First-principles data

| compound | space group | observed | method | calculated band gap [eV] |
|---|---|---|---|---|
| Mg7Cu8CdP8 | Pm, #6 | - | HSE | 0.36 |
| Cu8MgCd15In7BS32 | P1, #1 | - | r2SCANh | 1.37 |
| MgHgTe2 | P3m1, #156 | - | r2SCAN+rVV10 | 0.64 |
| ZnC2O4 | P21/c, #14 | - | HSE | 5.18 |
| Sr3Zn2As2Se2 | R-3m, #166 | - | HSE | 1.28 |
| zircon ScVO4 | - | optical gap 3.49 eV (77 K, lowest band of the luminescence excitation spectrum) | HSE | 4.25 |
| Mn2Cu | C2/m | - | r²SCAN | 0.00 |
| K3BaSrBi3S8 | R-3m, #166 | - | G0W0 with spin-orbit coupling | 2.19 |
| In3Al11O18 | R32 | - | r2SCAN+rVV10 | 0.55 |
| Rb2Na3Lu5O10 | R-3m | - | HSE | 5.25 |
| CsRbWMo2Tc3Sb3Se3 | P21/m, #11 | - | HSE | 0.43 |
| LiGeSeS | P1, #1 | - | r2SCAN+D4 | 1.87 |